Simulation summary

WPt2Co (space group Cmcm) / PET-OMat-S (machine-learned potential) / atomic volume: 14.3 Å3/atom
C4H7BrINTe2 (space group No. 9) / r2SCAN meta-GGA / atomic volume: 16.8 Å3/atom
Co3Mn2Si (space group No. 65), ε_biax = -3% in the (001) plane / SevenNet-0 (machine-learned potential) / atomic volume: 11.3 Å3/atom
Co6VTa (space group No. 25) / r2SCAN meta-GGA (remark: doubtful) / atomic volume: 11.7 Å3/atom
Ni6FeCo2 (space group No. 12) / r2SCAN meta-GGA / atomic volume: 10.7 Å3/atom
Hf2TaTiCr8 (space group P-4m2) / DFT (PBEsol) / atomic volume: 13.8 Å3/atom
SnVTi2 (space group No. 131) / PET-OMat-S (machine-learned potential) / atomic volume: 17.1 Å3/atom
Ga3N2As (space group No. 146) / SevenNet-l3i5 (machine-learned potential) / atomic volume: 15.2 Å3/atom
MoLa2O6 (space group No. 121) / WC / atomic volume: 16.3 Å3/atom [lab value: volume 14.85 Å³/atom (diffraction)]
Ga2ZnCu2S5 (space group No. 8), ε_biax = -1.2% in the (010) plane / r2SCAN meta-GGA / atomic volume: 18.5 Å3/atom
Cu2Co (space group No. 164), ε_biax = -3% in the (0001) plane / PET-OMat-S (machine-learned potential) / atomic volume: 11.0 Å3/atom
In3BAs4 (space group No. 166), under 6 GPa / PET-OMat-S (machine-learned potential) / atomic volume: 19.3 Å3/atom
Zn3Hg2SnSe6 (space group No. 5) / DFT (PBEsol) / atomic volume: 21.1 Å3/atom
Nb2Ge (space group No. 140) / PET-MAD-S 1.6 (machine-learned potential) / atomic volume: 17.0 Å3/atom
MgZn5Te6 (space group P3m1) / DFT (PBEsol) / atomic volume: 28.7 Å3/atom
ordered Hg0.6Zn0.4S (space group No. 119) / Stillinger-Weber (force field) / atomic volume: 22.8 Å3/atom